| Formula | Space group | System | Functional | Remark | Result | measured |
|---|---|---|---|---|---|---|
| B2 HfRu | Pm-3m | (110) surface, 13.8 Å film | PBE | - | ⟨dNN⟩ 2.753 Å; vertical distance between the film's topmost and bottommost nuclei 11.48 Å; separation of the closest pair of atoms 2.656 Å | - |
| MnCoF4 | - | (100) film, about 10 Å thick ({110} on the underlying tetragonal axes) | PBEsol | not the ground state | net magnetization 1.29 μB per atom | - |
| Ti2CSi | Pmn2_1 | - | PET-OMat-S (machine-learned potential) | - | average volume per atom 12.3 Å3/atom | - |
| Nb2AsP | Imm2 | (010) surface, 8.5 Å film | WC+SOC | - | mean density of states in a window of roughly ±0.2 eV centred on EF 0.715 states/eV per atom | - |
| Al5BN4P2 | P3m1 | - | revTPSS | - | mean density of states in a window of roughly ±0.4 eV centred on EF 0.115 states/eV per atom | - |
| Al2CuIr (110) surface | P4/mmm | 6.3 Å slab | PET-OMAD-S (machine-learned potential) | - | γ_surf 1.50 J/m^2 | - |
| MnCdS2 (11-20) surface | R3m | 4.1 Å slab | PBEsol | not the ground state; doubtful: it includes the strain energy of another functional's geometry | γ_surf 0.41 J/m^2 | - |
| BiSbI6 | P312 | - | LDA | without LO-TO splitting | highest-frequency Γ mode without LO–TO splitting 158 cm⁻¹ | - |
| ordered Hf0.5Zr0.5S2 | - | 2D slab | PBEsol | - | formation energy from the elements -1.59 eV atom⁻¹ | - |
| SnPbCs2BrCl5 | I4mm | - | PBE0@PBE | - | calculated band gap 2.49 eV | - |
| nonacobalt octasulfide | I4/mmm | Cu substituting for Co (CuCo) (6-fold site), 1 out of 18 | SevenNet-0 (machine-learned potential) | - | substitutional energy 1.03 eV | - |
| Ag3Sb | Pmm2 | Mg substituting for Ag (MgAg) (site 3 of 3), with 16.7% magnesium | LDA | - | mean density of states in a window of roughly ±0.4 eV centred on EF 0.306 states/eV per atom | - |
| GeC3 | P-4m2 | - | PET-OMat-S (machine-learned potential) | - | average volume per atom 8.7 Å3/atom | - |
| IrCo3 (0001) surface | P6_3/mmc | 8.2 Å slab | r2SCAN+rVV10 | - | mean density of states in a window of roughly ±0.2 eV centred on EF 0.557 states/eV per atom; spin polarization near EF -57.53 %; maximum atom-resolved spin moment 2.043 μ_B | - |
| AgLiF2 (100) surface | Pmn2_1 | 9.4 Å slab | HSE06@PBE | - | ionisation energy 7.52 eV | - |
| fcc nickel (111) surface | - | 12.2 Å slab | LDA | - | mean density of states in a window of roughly ±0.2 eV centred on EF 1.880 states/eV per atom; spin polarization near EF -80.73 %; maximum atom-resolved spin moment 0.684 μ_B | - |
| ordered PbTe0.5S0.5 (11-20) surface | R-3m | 10.9 Å slab | LDA | doubtful: it includes the strain energy of another functional's geometry | γ_surf 0.56 J/m^2 | - |
| ordered In0.5Ga0.5S0.5Te0.5 (100) surface | Pmn2_1 | 6.1 Å slab | HSE06@PBE | - | calculated Eg (direct) 0.968 eV | - |
| NiCoRuGe6 | P3m1 | In substituting for Ge (InGe) (next to 1 Co, 6 Ge and 3 Ru), 1 out of 24 | PBE | - | substitutional energy -0.10 eV | - |
| ordered Sc0.8In0.2N | C2/m | - | PBE | - | calculated band gap 0.73 eV | - |
| orthorhombic tungsten diphosphide | - | - | PBEsol | - | a 3.152 Å; b-axis length 11.14 Å; unit cell dimension c 4.960 Å; density 9.372 g cm⁻³; ⟨dNN⟩ 2.268 Å; separation of the closest pair of atoms 2.164 Å | a = 3.165, b = 11.16, c = 4.973 Å (diffraction, on the paper's own axes), density = 9.17 g/cm³ (MoP2 type) |
| vacancy-ordered double perovskite rubidium hexabromostannate | - | Pb substituting for Sn (PbSn), 1 out of 4 | LDA | doubtful: it includes the strain energy of another functional's geometry | substitutional energy 1.31 eV | - |
| ordered SrNiSi0.5Ge0.5 | Pmm2 | neutral missing Ge atom (VGe), 24-atom supercell, referenced to the pure elements | BLYP | doubtful: it includes the strain energy of another functional's geometry | formation energy E_f 1.42 eV | - |
| NbTiSi2 | Immm | Zr substituting for Nb (ZrNb), 1 out of 8 | PET-OMat-S (machine-learned potential) | - | substitutional energy -0.18 eV | - |
| ordered HgS0.375Se0.375Te0.25 | P3m1 | neutral antisite Se on the S sublattice (SeS) (site 1 of 3), periodic cell with 48 atoms | LDA | - | mean radial shift ⟨Δr⟩ of the defect's first neighbours (negative if inward) 0.090 Å; greatest distance moved by any host atom 0.137 Å | - |
| cubic molybdenum trioxide | - | - | PBE | - | average volume per atom 13.9 Å3/atom | MoO3 (Pnma): volume = 12.68 Å³/atom (293 K, diffraction) |
| PdPtSi2 | Pmn2_1 | - | PET-OMat-S (machine-learned potential) | - | average volume per atom 15.2 Å3/atom | - |
| Ni3Si | P4/mmm | Sb substituting for Si, under +2% of biaxial strain in the (001) plane, 12.5% Sb | PBEsol | doubtful: the average over energy may be far from the value at the Fermi level itself, and can even change the other way | mean density of states in a window of roughly ±0.4 eV centred on EF 0.527 states/eV per atom | - |
| InGaS2 | R3m | sheet, 4 layers | PBE+D3(BJ) | doubtful | ionisation energy 5.02 eV | - |
| InBP2 (11-20) surface | R3m | 3.6 Å slab | PBEsol | - | electron affinity χ 4.24 eV | - |
| Mo3SeS5 | Cm | - | GLLB-SC | - | directional harmonic mean hole mass ⟨1/mh*⟩⁻¹ 0.761 m0 | - |
| rock salt magnesium oxide (110) surface | - | 4.5 Å slab | PBE | - | electron affinity χ 3.08 eV | MgO (Fm-3m): electron affinity = 0.85 eV |